First-principles data

Crystal & Symmetry & System & Method & Remark & Computed band gap E_g [eV] & experiment \\
\hline
Ni₃Sn & I4/mmm, #139 & -1% biaxial strain in the (110) plane & rev-vdW-DF2 & - & 0.0 & unstrained Ni3Sn (P63/mmc): band gap 0 eV (a metal, no gap) \\
H₃S₂ & P1, #1 & - & HSE06+D3 & - & 5.2 & - \\
F₆MgSn & Fm3̄m, #225 & - & r2SCAN0 & - & 9.0 & - \\
AlNbO₆Sr₂ & I4/m, #87 & - & HSE06 hybrid DFT & - & 4.6 & - \\
CMgN₂ & R3̄m, #166 & +1.5% shear strain between [11-20] and [1-100] & GW (G0W0 from r2SCAN) & - & 6.5 & - \\
AlN₃Sc₂ & Immm, #71 & - & HSEsol & - & 1.5 & - \\
Ga₅InSb₆ & R3, #146 & +1% biaxial strain in the (0001) plane & r2SCAN meta-GGA & doubtful: the gap is so narrow that the bands may be crossed or inverted & 0.1 & - \\
Br₃IPt₂ & P1, #1 & - & HSE06 hybrid DFT & - & 2.3 & - \\